DFT results

r2SCAN+rVV10 run on Li2O (space group Fm-3m) finished: magnetic moment = 0.00 μB/atom
r²SCAN run on A15 Ta3Sb finished: formation energy = -0.16 eV/atom
HSE06 run on Nd(OH)2F (space group P21/m) (remark: 4f levels left out) finished: theoretical band gap = 6.39 eV
r2SCAN+rVV10 run on BiS2 (space group C2/m) finished: lattice thermal conductivity along a at 300 K by the Boltzmann equation in r2SCAN = 1.64 W/(m K), lattice thermal conductivity along b at 300 K by the Boltzmann equation in r2SCAN = 2.52 W/(m K), lattice thermal conductivity along c at 300 K by the Boltzmann equation in r2SCAN = 1.13 W/(m K), free path beyond which half of the heat is carried at 300 K by the Boltzmann equation in r2SCAN = 20.3 nm, mean lattice thermal conductivity with one isotope of each element at 300 K by the Boltzmann equation in r2SCAN = 1.63 W/(m K), share of the heat-carrying phonons' scattering that is by four-phonon collisions at 300 K by the Boltzmann equation in r2SCAN = 12.0 %
r²SCAN run on Rh2As (space group Fm-3m) finished: formation energy = -0.53 eV/atom
r²SCAN run on NbWB2 (space group Amm2, no. 38) finished: ratio of the second-greatest to the greatest of the three principal plasma energies = 0.97, share of sunlight that a flat surface absorbs = 39 %, transmittance of daylight through a film 10 nm thick = 25 %, plasmonic quality −ε1/ε2 at 633 nm = 0.06, reflectance at 633 nm = 54 %, contrast of the reflectance between polarisations at 633 nm = 14 points
r2SCAN+DMFT at 600 K with a fixed double counting, paramagnetic, from the conductivity under 0.5 eV run on HoFe2B2 (space group I4/mmm, no. 139) finished: plasma energy of the conductivity under 0.5 eV by DMFT = 4.09 eV
r2SCANh run on Ba6Mo3O14 (space group P3) finished: magnetic moment = 0.00 μB/atom
r2SCANh run on HgGaAlSe4 (space group I-4, no. 82) finished: static dielectric constant = 11.3
r²SCAN run on brannerite-type CuV2O6 (space group C2/m) finished: magnetic moment = 0.00 μB/atom
r2SCANh run on chalcopyrite MgSiAs2 (space group I-42d) finished: theoretical least direct gap = 1.95 eV, theoretical band gap with spin-orbit coupling = 1.91 eV, density = 3.61 g/cm³, energy above competing phases = -23 meV/atom [experiment: band gap = 1.83 eV]
r²SCAN run on Hf3TiO8 (space group P-1, no. 2) finished: formation energy = -3.65 eV/atom
r²SCAN run on Pd16B3 (space group C2/c, no. 15) finished: volume = 13.9 Å³/atom
r2SCAN+rVV10 run on Cd4TeSe3 (space group Pmm2), (010) surface finished: surface energy = 0.43 J/m2
phonons at Γ and the response to a field (r2SCAN) run on RbLaSe4 (space group P4/nbm, no. 125) finished: static permittivity, as AMSET was given it = 9.7, polar phonon's effective energy = 18 meV
Boltzmann equation in r2SCAN run on LaInO (space group P4/nmm, no. 129), temperature: 300 (remark: without scattering by electrons; metallic, and in good metals electrons carry most of the heat; the lattice part leaves out scattering by electrons, so may be too high) finished: mean lattice thermal conductivity in r2SCAN at 300 K = 2.26 W/(m K), lattice thermal conductivity in its worst direction at 300 K by the Boltzmann equation in r2SCAN = 0.97 W/(m K), ratio of the best direction's lattice thermal conductivity to the worst's at 300 K by the Boltzmann equation in r2SCAN = 2.99
r²SCAN run on Ag2HgGeSe4 (space group I-4, no. 82) finished: volume = 26.6 Å³/atom
HSE06 run on neodymium tantalate (space group P21/c, no. 14) (remark: 4f levels left out) finished: theoretical least direct gap = 5.38 eV, theoretical band gap with spin-orbit coupling = 5.19 eV
r²SCAN run on LiInSiO4 (space group Pnma, no. 62) finished: volume = 11.0 Å³/atom [experiment: volume = 11.02 Å³/atom (293 K, diffraction)]
r2SCAN+U run on Cu5Zn6V6O26 (space group P-1) finished: bulk modulus = 90 GPa
r²SCAN run on Th2AlH4 (space group I4/mcm) finished: width of the hyperbolic range of photon energy = 0.00 eV, chroma C* = 6, lightness L* = 81.1, redness a* = -2, yellowness b* = 6, least plasma energy over polarisations = 2.96 eV
r²SCAN run on NiPdSi2 (space group P21/m, no. 11) finished: shear modulus = 73 GPa, Young's modulus = 191 GPa
r²SCAN run on LaFeRhSi2 (space group P4/nmm, no. 129), ISPIN = 1 finished: density = 6.92 g/cm³, cohesive energy = 5.46 eV/atom, states at Fermi level = 0.522 per eV per atom
r²SCAN run on NaAlP2S6 (space group P-31c, no. 163) finished: magnetic moment = 0.00 μB/atom
r²SCAN run on Ho10Pb4C3 (space group I4/mmm, no. 139) (remark: 4f moments left out) finished: magnetic moment = 0.00 μB/atom
r2SCAN+rVV10 run on Hg4TeS3 (space group Pmn21) finished: magnetic moment = 0.00 μB/atom
r2SCAN+U+rVV10 run on VSCl (space group C2/m, no. 12) finished: density = 3.25 g/cm³
r²SCAN run on strontium tellurite (space group P21/c, no. 14) finished: volume = 17.2 Å³/atom [experiment: SrTeO3 (C2): volume = 17.89 Å³/atom (295 K, diffraction)]
GGA-PBEsol run on Ag2ZnGeTe4 (space group I-4, no. 82), temperature: 300 (remark: without scattering by electrons) finished: lattice thermal conductivity in its best direction at 300 K by the Boltzmann equation in PBEsol = 2.05 W/(m K), mean lattice thermal conductivity with one isotope of each element at 300 K by the Boltzmann equation in PBEsol = 2.04 W/(m K), lattice thermal conductivity along a at 300 K by the Boltzmann equation in PBEsol = 2.05 W/(m K), lattice thermal conductivity along b at 300 K by the Boltzmann equation in PBEsol = 2.05 W/(m K), lattice thermal conductivity along c at 300 K by the Boltzmann equation in PBEsol = 2.00 W/(m K)
r²SCAN run on vanadium diphosphide (space group C2/m, no. 12) finished: shear modulus = 130 GPa, Young's modulus = 308 GPa
perturbation theory (r2SCAN) run on MgCdSi2As4 (space group I-4, no. 82) finished: electronic permittivity, as AMSET was given it = 9.9
r2SCAN, for the best-conducting or the mean polarisation run on Cr5SiB2 (space group I4/mcm, no. 140) (remark: above a zero of ε1 at 0.46 eV that is too damped to count) finished: energy of the lowest plasmon for the best-conducting or the mean polarisation = 22.65 eV